First-principles data

When the (001) surface of baddeleyite-type TiO2 (P21/c) (5.0 Å film) is calculated with r2SCAN, the ionization energy is 7.8 eV. In the lab, TiO2 (P42/mnm) shows an ionisation energy of 7.36 eV (single crystal, (001) face, photoelectron spectroscopy).

We ran PBE0@PBE on the (110) surface plane of indium phosphide (InP) (slab thickness = 8.4 Å) and found that its ionization energy is 6.0 eV. Experiment gives it an ionisation energy of 5.69 eV ((110) face, photothreshold).

We ran HSE06@PBE on the (11-20) surface plane of ordered Cd0.5Zn0.5Se0.5Te0.5 (R3m, #160) (slab thickness = 4.4 Å) and found that its ionization energy is 6.1 eV.

When an ultrathin sheet of ordered In0.75Ga0.25Se (Pm, #6) (2-layer) is calculated with LDA (remark: doubtful), the ionization energy is 5.7 eV.

When an ultrathin sheet of 6H-CdI2 (P-3m1, #164) (4-layer) is calculated with HSE06, the ionization energy is 6.9 eV.

When a neutral Sb-on-Bi antisite defect (SbBi) (site 1 of 3) in a sheet of Bi3SbTe6 (20-atom supercell) is calculated with r2SCAN (remark: doubtful), the ionization energy is 5.4 eV.

We ran r2SCAN+D3(BJ) on a sheet of InGa5Se6 (Cm) (2 layers) (remark: doubtful) and found that its ionization energy is 5.7 eV.

We ran r2SCAN on an ultrathin sheet of As (remark: doubtful: the cell's symmetry or starting geometry may have kept it from a lower structure) and found that its ionization energy is 4.2 eV.